Compound	Symmetry	Method	Result	measured
Ca$_2$RhSbO$_6$	P2$_1$/c, #14	r2SCAN shifted to the HSE06 gap	long-wavelength limit of the optical refractive index n$_∞$ 2.22; high-frequency dielectric constant ε$_∞$ 4.91; refractive index n (λ = 589 nm) 2.34; static electronic birefringence 0.018; optical birefringence at 589 nm 0.029; direct-transition absorption onset at α = 1 × 10⁴ cm⁻¹ 2.75 eV	-
Y$_2$TiSnO$_7$	Imma, #74	r2SCAN shifted to the HSE06 gap	long-wavelength limit of the optical refractive index n$_∞$ 2.04; high-frequency dielectric constant ε$_∞$ 4.15; refractive index n (λ = 589 nm) 2.08; static electronic birefringence 0.029; optical birefringence at 589 nm 0.035; Abbe number V$_d$ 33	-
Rb3AuSe2	R-3c	r2SCAN+rVV10 shifted to the HSE06 gap	long-wavelength limit of the optical refractive index n$_∞$ 1.95; high-frequency dielectric constant ε$_∞$ 3.82; refractive index n (λ = 589 nm) 2.05; static electronic birefringence 0.329; optical birefringence at 589 nm 0.402; Abbe number V$_d$ 13	-
Cu$_2$O(SeO$_4$)	C2/c, #15	r2SCAN shifted to the HSE06 gap	long-wavelength limit of the optical refractive index n$_∞$ 2.09; high-frequency dielectric constant ε$_∞$ 4.36; refractive index n (λ = 589 nm) 2.19; static electronic birefringence 0.060; optical birefringence at 589 nm 0.079; Abbe number V$_d$ 12	-
Cs$_2$HgH$_2$Br$_6$	C2/m, #12	r2SCAN+rVV10 shifted to the HSE06 gap	long-wavelength limit of the optical refractive index n$_∞$ 1.85; high-frequency dielectric constant ε$_∞$ 3.43; refractive index n (λ = 589 nm) 1.91; static electronic birefringence 0.147; optical birefringence at 589 nm 0.173; direct-transition absorption onset at α = 1 × 10⁴ cm⁻¹ 3.46 eV	-
PoCl	C2/m, #12	r2SCAN shifted to the HSE06 gap + spin-orbit coupling	long-wavelength limit of the optical refractive index n$_∞$ 3.46; high-frequency dielectric constant ε$_∞$ 12.0; refractive index n (λ = 589 nm) 3.73; static electronic birefringence 1.211; optical birefringence at 589 nm 1.201; direct-transition absorption onset at α = 1 × 10⁴ cm⁻¹ 1.06 eV	-
scandium sesquitelluride (Sc$_2$Te$_3$)	Fdd2, #43	r2SCAN+rVV10 shifted to the HSE06 gap	long-wavelength limit of the optical refractive index n$_∞$ 3.45; high-frequency dielectric constant ε$_∞$ 11.9; refractive index n (λ = 589 nm) 3.61; static electronic birefringence 0.544; optical birefringence at 589 nm 0.769; direct-transition absorption onset at α = 1 × 10⁴ cm⁻¹ 0.99 eV	-
Al3CrO6	R3	r2SCAN+U shifted to the HSE06 gap	long-wavelength limit of the optical refractive index n$_∞$ 1.83; high-frequency dielectric constant ε$_∞$ 3.35; refractive index n (λ = 589 nm) 1.85; static electronic birefringence 0.011; optical birefringence at 589 nm 0.011; Abbe number V$_d$ 56	-
silver indium disulfide (AgInS$_2$)	R-3m, #166	r2SCAN shifted to the HSE06 gap	long-wavelength limit of the optical refractive index n$_∞$ 2.47; high-frequency dielectric constant ε$_∞$ 6.12; refractive index n (λ = 589 nm) 2.65; static electronic birefringence 0.179; optical birefringence at 589 nm 0.175; direct-transition absorption onset at α = 1 × 10⁴ cm⁻¹ 2.85 eV	AgInS2 (chalcopyrite, I-42d): refractive index 2.5
Rb5NpS6	C2/m	r2SCAN+rVV10 shifted to the HSE06 gap	long-wavelength limit of the optical refractive index n$_∞$ 2.15; high-frequency dielectric constant ε$_∞$ 4.63; refractive index n (λ = 589 nm) 2.60; static electronic birefringence 0.018; optical birefringence at 589 nm 0.046; direct-transition absorption onset at α = 1 × 10⁴ cm⁻¹ 2.30 eV	-
RuTa$_2$(P$_2$O$_7$)$_3$	P2$_1$/c, #14	r2SCAN shifted to the HSE06 gap	long-wavelength limit of the optical refractive index n$_∞$ 2.02; high-frequency dielectric constant ε$_∞$ 4.08; static electronic birefringence 0.294; optical birefringence at 589 nm 1.408; direct-transition absorption onset at α = 1 × 10⁴ cm⁻¹ 1.35 eV; computed optical absorption onset relative to E$_g$ 0.05 eV	-
CsCeSnSe3	P21/m	r2SCAN+rVV10 shifted to the HSE06 gap	long-wavelength limit of the optical refractive index n$_∞$ 2.39; high-frequency dielectric constant ε$_∞$ 5.70; refractive index n (λ = 589 nm) 2.59; static electronic birefringence 0.345; optical birefringence at 589 nm 0.526; direct-transition absorption onset at α = 1 × 10⁴ cm⁻¹ 1.67 eV	-
NaInTe	Cmcm, #63	r2SCAN shifted to the HSE06 gap + spin-orbit coupling	long-wavelength limit of the optical refractive index n$_∞$ 3.94; high-frequency dielectric constant ε$_∞$ 15.6; refractive index n (λ = 589 nm) 2.81; static electronic birefringence 2.687; optical birefringence at 589 nm 1.635; direct-transition absorption onset at α = 1 × 10⁴ cm⁻¹ 0.43 eV	-
C$_{22}$H$_{17}$As	P2$_1$, #4	r2SCAN+rVV10 shifted to the HSE06 gap	long-wavelength limit of the optical refractive index n$_∞$ 2.00; high-frequency dielectric constant ε$_∞$ 4.00; refractive index n (λ = 589 nm) 2.23; static electronic birefringence 0.456; optical birefringence at 589 nm 0.867; direct-transition absorption onset at α = 1 × 10⁴ cm⁻¹ 2.64 eV	-
potassium fluoroboratoberyllate (KBe$_2$(BO$_3$)F$_2$)	R-3c, #167	r2SCAN shifted to the HSE06 gap	long-wavelength limit of the optical refractive index n$_∞$ 1.46; high-frequency dielectric constant ε$_∞$ 2.13; refractive index n (λ = 589 nm) 1.47; static electronic birefringence 0.045; optical birefringence at 589 nm 0.046; Abbe number V$_d$ 100	KBe2(BO3)F2 (R32): refractive index 1.472 (single crystal, at 589.3 nm, in the basal plane, oil immersion), size of the birefringence 0.088 (at 400 nm, optically negative)
Mg$_2$NiWO$_6$	P2$_1$/c, #14	r2SCAN+U shifted to the HSE06 gap	long-wavelength limit of the optical refractive index n$_∞$ 2.16; high-frequency dielectric constant ε$_∞$ 4.66; refractive index n (λ = 589 nm) 2.24; static electronic birefringence 0.061; optical birefringence at 589 nm 0.073; Abbe number V$_d$ 19	-
Ag$_2$MoO$_5$	C2/c, #15	r2SCAN shifted to the HSE06 gap	long-wavelength limit of the optical refractive index n$_∞$ 3.23; high-frequency dielectric constant ε$_∞$ 10.4; refractive index n (λ = 589 nm) 2.52; static electronic birefringence 1.569; optical birefringence at 589 nm 1.598; direct-transition absorption onset at α = 1 × 10⁴ cm⁻¹ 1.01 eV	-
C$_{10}$H$_{24}$Mn$_2$O$_{14}$	P-1, #2	r2SCAN+rVV10 shifted to the HSE06 gap	long-wavelength limit of the optical refractive index n$_∞$ 1.55; high-frequency dielectric constant ε$_∞$ 2.42; refractive index n (λ = 589 nm) 1.57; static electronic birefringence 0.121; optical birefringence at 589 nm 0.128; Abbe number V$_d$ 66	-
Rb$_3$Ag$_2$ZnF$_9$	P-3m1, #164	r2SCAN shifted to the HSE06 gap	long-wavelength limit of the optical refractive index n$_∞$ 3.83; high-frequency dielectric constant ε$_∞$ 14.7; refractive index n (λ = 589 nm) 0.32; static electronic birefringence 0.896; optical birefringence at 589 nm 0.345; direct-transition absorption onset at α = 1 × 10⁴ cm⁻¹ 0.50 eV	-
Np$_2$H$_2$Br$_3$Cl	P3m1, #156	r2SCAN+rVV10 shifted to the HSE06 gap	long-wavelength limit of the optical refractive index n$_∞$ 2.07; high-frequency dielectric constant ε$_∞$ 4.29; refractive index n (λ = 589 nm) 2.15; static electronic birefringence 0.105; optical birefringence at 589 nm 0.137; Abbe number V$_d$ 15	-
K3Sc2TiTe6	C2/m	r2SCAN+rVV10 shifted to the HSE06 gap	long-wavelength limit of the optical refractive index n$_∞$ 2.65; high-frequency dielectric constant ε$_∞$ 7.01; refractive index n (λ = 589 nm) 3.14; static electronic birefringence 0.317; optical birefringence at 589 nm 0.723; direct-transition absorption onset at α = 1 × 10⁴ cm⁻¹ 1.66 eV	-
AgTeF$_5$	Pnma, #62	r2SCAN+rVV10 shifted to the HSE06 gap	long-wavelength limit of the optical refractive index n$_∞$ 1.67; high-frequency dielectric constant ε$_∞$ 2.77; refractive index n (λ = 589 nm) 1.68; static electronic birefringence 0.055; optical birefringence at 589 nm 0.059; Abbe number V$_d$ 50	-
Nd2WO6	P212121	r2SCAN shifted to the HSE06 gap	long-wavelength limit of the optical refractive index n$_∞$ 2.07; high-frequency dielectric constant ε$_∞$ 4.30; refractive index n (λ = 589 nm) 2.13; static electronic birefringence 0.035; optical birefringence at 589 nm 0.038; Abbe number V$_d$ 30	-
Li$_2$PdH$_4$	I4/mmm, #139	r2SCAN shifted to the HSE06 gap	long-wavelength limit of the optical refractive index n$_∞$ 2.09; high-frequency dielectric constant ε$_∞$ 4.36; refractive index n (λ = 589 nm) 2.19; static electronic birefringence 0.040; optical birefringence at 589 nm 0.008; direct-transition absorption onset at α = 1 × 10⁴ cm⁻¹ 3.37 eV	-